Simulation summary

Compound	Space group	Method	Bulk modulus [GPa]	lab value
Y₄RuAg₃	P4/mmm	DFT (PBEsol)	85	-
La₂SnSe	R3̄m	PET-OMat-S (machine-learned potential)	52	-
ordered Mg₀.₈Zn₀.₂S₀.₄Te₀.₂Se₀.₄	Cm	DFT (PBEsol)	51	-
ZrSc2Al9	P-3m1	DFT (PBEsol)	98	-
RhIn₂	I4/mcm	DFT (PBEsol)	94	-
Mo2Ga2C	P63/mmc	PET-OMAD-S (machine-learned potential)	136	bulk modulus = 139 GPa (synchrotron X-ray diffraction in a diamond anvil cell)
FeAu₅	Cmmm	DFT (PBEsol)	171	-
LiSeSbS	Pm	DFT (PBEsol)	39	-
Cu₂Si	Fm3̄m	DFT (PBEsol)	134	-
TaFeIrZn	F-43m	DFT-LDA	272	-
Pb₆S₂Se₃Te	C2/m	PET-OMat-S (machine-learned potential)	39	-
TiNb5N6	R32	DFT (PBEsol)	326	-
NbCuAl	P6₃/mmc	MACE-MPA-0 (machine-learned potential)	150	-
CdGaAsS	R3m	DFT (PBEsol)	65	-
BaIr₂Sb₂	I4/mmm	r2SCAN meta-GGA	75	-
CdV₂Te₄	C2/m	MACE-MPA-0 (machine-learned potential)	36	-
W₂MoC₂Si	Cm	DFT (PBEsol)	300	-
CaBeSbH	P3m1	DFT (PBEsol)	56	-
CaNbSbO₆	Cm	DFT (PBEsol)	92	-
ZnHg5Se4Te2	P3m1	PET-OMAD-S (machine-learned potential)	47	-
ordered NbAs₀.₂₅P₀.₇₅	Pmm2	DFT (PBEsol)	196	-
CdScS₂	R3̄m	DFT-LDA	65	-
BaSnZnSb₂	Cmc2₁	DFT (PBEsol)	37	-
Zr₂TiPdSi₄	Pm	DFT (PBEsol)	149	-